compound & symmetry & system & theory & remark & result & observed \\
\hline
Sc$_5$Ag$_4$Zn & P4/mmm, tetragonal & - & LDA & - & density of states within about 0.2 eV of the Fermi level 0.923 states/eV per atom & - \\
CsNa$_2$Bi & R3m, rhombohedral & - & SevenNet-0 (machine-learned potential) & - & volume 45 Å³ per atom & - \\
PdAg$_2$Sn$_4$ & C2/m, monoclinic & - & r2SCAN+rVV10 & - & volume 22 Å³ per atom & - \\
pyrochlore scandium disilicate & Fd$\bar{3}$m, cubic & applied [001]–[110] shear of +4.5% & SCAN & - & mean electron mass 2.51 electron masses & - \\
C$_4$H$_{12}$F$_4$O$_2$Se$_2$Sn$_2$ & P$\bar{1}$, triclinic & - & r2SCAN+D3(BJ)-ATM & - & volume 12 Å³ per atom & - \\
MnFe$_3$Ga$_4$ & R3, rhombohedral & - & PBEsol & - & volume 13 Å³ per atom & - \\
SiSe2 & Ibam & +1.5% uniaxial strain along [100], other dimensions held & r2SCAN+D3(BJ) & doubtful: it relaxed to a cell whose proportions differ from the given one's by over 8% & mean electron mass 0.70 electron masses & - \\
InSbSSe2 & P3m1 & -0.5% uniaxial strain along [11-20] & PET-OMAD-S+D3(BJ) (machine-learned potential) & - & volume 23 Å³ per atom & - \\
PdNiSn$_4$ & P4/mmm, tetragonal & uniaxially strained by +2.25% along [001] & r²SCAN & - & mean transverse strain -0.674 % & - \\
hexagonal boron nitride & - & uniaxially strained by -3.6% along [1$\bar{1}$00] & r2SCAN+rVV10 & - & calculated smallest direct gap 4.200 eV & BN (hexagonal (h-BN), P63/mmc): smallest direct gap 6.45 eV (film, doped, 300 K, photocurrent excitation spectroscopy) \\
Pd$_5$Cu$_4$ & I4/mmm, tetragonal & (100) biaxial strain, ε = +1% & LDA & - & density of states within about 0.2 eV of the Fermi level 0.782 states/eV per atom & - \\
KCN (potassium cyanide) & R3m, rhombohedral & at 10 GPa & HSE06+BSE & - & binding energy of the lowest direct exciton 2.222 eV; energy of the lowest bright exciton 5.179 eV; refractive index at 589 nm with excitons 1.766 & KCN (cubic, Fm-3m) at ambient pressure: refractive index 1.41 (at 589 nm) \\
ZrRuOsAl & F$\bar{4}$3m, cubic & - & PBEsol & - & density of states within about 0.2 eV of the Fermi level 0.833 states/eV per atom; mean Fermi velocity 3.809 10⁵ m/s; shear modulus (Hill average) 91.27 GPa; Young's modulus (Hill average) 240.6 GPa; elastic constant C11 337.0 GPa; elastic constant C12 162.3 GPa & - \\
NbZn$_2$In & P4/mmm, tetragonal & - & optB88-vdW & - & volume 17 Å³ per atom & - \\
BaBi$_2$Sc$_2$Se$_7$ & R32, rhombohedral & - & r²SCAN & - & energy of formation -1.2 eV per atom & - \\
TiMo3Se2Te6 & P3m1 & -1.5% biaxial strain in the (0001) plane & LDA & - & density of states within about 0.4 eV of the Fermi level 0.304 states/eV per atom & - \\